First-principles data

Task: estimate the PBE result for RuNbN2 (P-6m2, no. 187).
Answer: N(E) within ~0.2 eV of E_F 0.920 states/eV per atom and ⟨v_F⟩ 2.534 10⁵ m/s

Q: What does RPBE give for Ni3Ti2S2 (R-3m, no. 166)?
A: The computed E_gap is 0.0 eV.

Q: What does mBJ give for rock-salt PbTe (Fm-3m)?
A: The computed E_gap is 1.1 eV.
Experimentally, it has a band gap of 0.31 eV (direct).

Task: estimate the PBEsol result for β-AgI (P63mc) (at 2 GPa).
Answer: computed E_g (direct) 1.233 eV
In experiments on AgI (P63mc) at ambient pressure, the band gap is 2.8 eV.

Task: estimate the PBE result for TaN (tantalum nitride) (P-62m, no. 189).
Answer: volume per atom 11 Å^3/atom
As measured, it has a volume of 11.34 Å³/atom (diffraction).

Task: estimate the PBEsol result for GaAlSb2 (P-4m2, no. 115).
Answer: bulk modulus B_0 53 GPa

Task: estimate the EAM (force field) result for Mo3Ag (Pm-3m, no. 221).
Answer: Voigt–Reuss–Hill shear modulus 47.52 GPa, polycrystalline Young's modulus (Hill) 129.2 GPa, elastic stiffness c11 190.1 GPa, elastic stiffness c12 135.3 GPa, elastic stiffness c44 68.73 GPa and isotropic Poisson ratio (VRH) 0.360

Q: What does PBEsol give for MgGeN2 (magnesium germanium nitride) (R-3m, no. 166)?
A: The low-frequency dielectric constant is 22.